Computed values

crystal, symmetry, system, functional, remark, result, expt.
Hg2STe, "P-4m2, tetragonal", -, r²SCAN, -, cell length a 4.437 angstrom; c lattice constant 6.236 angstrom, -
NiAs-type baria, -, "(11-20) face, film thickness 15.0 Å", optB86b-vdW, -, E_vac − E_VBM 2.4 eV, BaO (Fm-3m): ionisation energy 5 eV (photoemission threshold)
Fe-Ni-Ga compound FeNiGa2, "P4/mmm, tetragonal", "ruthenium substitutional on iron, on 1 of 8 sublattice sites", PBEsol, "doubtful: the cells may be in different spin or electronic states, so their differences needn't come from the stated change", substitution energy -0.5 eV, -
strontium calcium copper antimonide SrCaCuSb, "I-4m2, tetragonal", -, PBEsol, -, volume per atom 27 Å³ per atom, -
copper germanide Cu8Ge, "I4/mmm, tetragonal", -, r²SCAN, -, volume per atom 12 Å³ per atom, -
vanadium gallium germanide V5GaGe2, "I4/mcm, tetragonal", "(101) face, film thickness 6.4 Å", PET-MAD-S 1.6 (machine-learned potential), -, surface formation energy 2.3 J m-2, -
Ba4SrCa2, R-3m, -, HSE06, -, elastic stiffness coefficient c33 27.81 GPa; elastic stiffness coefficient c44 5.63 GPa; ν_VRH 0.237, -
ZrRuSb, F-43m, "(110) surface, 6.6 Å film", HISS, -, electron work function 3.9 eV, -
actinium platinum iodide AcPtI, -, "bromine substitutional on iodine in a sheet, 25% Br doping", HSE06, "doubtful: differences from other cells or methods may come from unequal k-meshes, smearings or other settings", thickness excluding van der Waals radii 8.401 angstrom; change in the in-plane area per atom -0.842 %, -
Cd2HgZnTe4, Pmm2, -, MS1, -, theoretical maximum bandgap in the neighbourhood of the Fermi energy 0.449 eV; theoretical highest occupied to lowest unoccupied eigenvalue gap 0.449 eV, -
molybdenum nickel arsenide MoNiAs, "P-62m, hexagonal", "(10-10) face, film thickness 15.5 Å", HSE06, -, density of states within about 0.2 eV of the Fermi energy 0.456 states/eV per atom, -
Ca-Rh-Ir-Sn compound CaRhIrSn2, "P4/nmm, tetragonal", "(100) face, film thickness 8.8 Å", HSE06, doubtful: it includes the strain energy of another functional's geometry, surface formation energy 1.1 J m-2, -
hafnium titanium telluride Hf2TiTe6, -, "neutral vacancy on the tellurium sublattice (next to 3 Hf) in a sheet, calculated in a cell of 27 atoms", PBEsol, -, electron work function 4.6 eV, -
cesium tin antimonide CsSnSb, "C2/m, monoclinic", "(010) face, film thickness 8.9 Å", PBEsol, -, surface formation energy 0.3 J m-2, -
lanthanum tin germanide La2SnGe2, "P4/mbm, tetragonal", -, MS-PBEl, -, volume per atom 26 Å³ per atom, -
W-Mo compound W3Mo, "P4/nmm, tetragonal", "(100) face, film thickness 9.4 Å", HSE06, doubtful: it includes the strain energy of another functional's geometry, surface formation energy 4.4 J m-2, -
TiIrGe, P-62c, "Sb substituting for Ge, 1 in 12", PBEsol, -, substitution energy 0.7 eV, -
cobalt aluminum chloride CoAlCl6, "C2, monoclinic", -, rVV10, doubtful, hole conductivity effective mass (directional harmonic mean) 3.754 m_0, -
Pd-In compound Pd2In, "Pnma, orthorhombic", -, PBEsol, -, formation energy per atom -0.5 eV atom⁻¹, "formation enthalpy -181.2 kJ/mol (powder, 320 K, liquid-tin solution calorimetry)"
magnesium zirconium oxide Mg2ZrO4, "I4_1/amd, tetragonal", "gold substitutional on magnesium, on 1 of 8 sublattice sites", PET-OMat-S (machine-learned potential), -, substitution energy 7.1 eV, -
Mn-Rh-In compound MnRh5In4, "P4/mmm, tetragonal", -, HSE06, -, density of states within about 0.2 eV of the Fermi energy 0.181 states/eV per atom; spin polarisation near the Fermi level 6.38 %; largest single-site spin moment (m_max) 4.276 Bohr magnetons, -
CaGa3Al, I4mm, "Ge substituting for Al, 1 in 9", optB88-vdW, doubtful: it includes the strain energy of another functional's geometry, substitution energy 0.3 eV, -
Mn-Pt-In compound MnPt12In3, "P4/mmm, tetragonal", "neutral vacancy on the indium sublattice (site 2 of 2), relative to the pure elements, supercell of 32 atoms", SevenNet-l3i5 (machine-learned potential), -, defect formation energy 2.4 eV, -
Y8Ru, P-62m, -, r²SCAN, -, cell length a 9.080 angstrom; c lattice constant 3.784 angstrom, -